We ran GGA-PBE on Cl_O (site 6 of 8) in HfTiV2O8 in Pm, #6 (Cl doping level: 12.5%) and found that its average DOS within approximately ±0.4 eV of the Fermi level is 0.236 states/eV per atom, its spin polarization P close to the Fermi level is 98.18 %, its net spin magnetisation per cell is 3 μB and its largest atomic spin magnetic moment is 1.590 μB.
We ran PBE+D3(BJ) on B_Ge in argutite (GeO2) (on 1 of 8 sublattice sites) (remark: doubtful: the moment doesn't fit the electron count, so bands are partly filled on this k-mesh) and found that its net spin magnetisation per cell is 0.656 μB and its largest atomic spin magnetic moment is 0.111 μB.
When Fe in Fm-3m, #225 is calculated with MACE-MPA-0 (machine-learned potential), the atomic volume is 10.3 A^3/atom. When Fe (Fm-3m) is measured, the volume is 11.58 Å³/atom (diffraction).
We ran r²SCAN on a (100) film of VO2 (about 11 Å thick, with Se for the outermost O) and found that its magnetization M is 0.38 μ_B/atom.